Formula	Space group	Method	Remark	Result	experimental value
alpha-NiS	-	r²SCAN	-	bulk modulus K 113 GPa	bulk modulus 156 GPa (NiAs type, diamond-anvil powder XRD)
LiNiO2	Pmmn	r2SCAN+U	without LO-TO splitting	maximum zone-center phonon frequency (no LO-TO splitting) 651 cm-1	LiNiO2 (R-3m): highest zone-centre phonon 545 cm⁻¹ (powder, Raman scattering)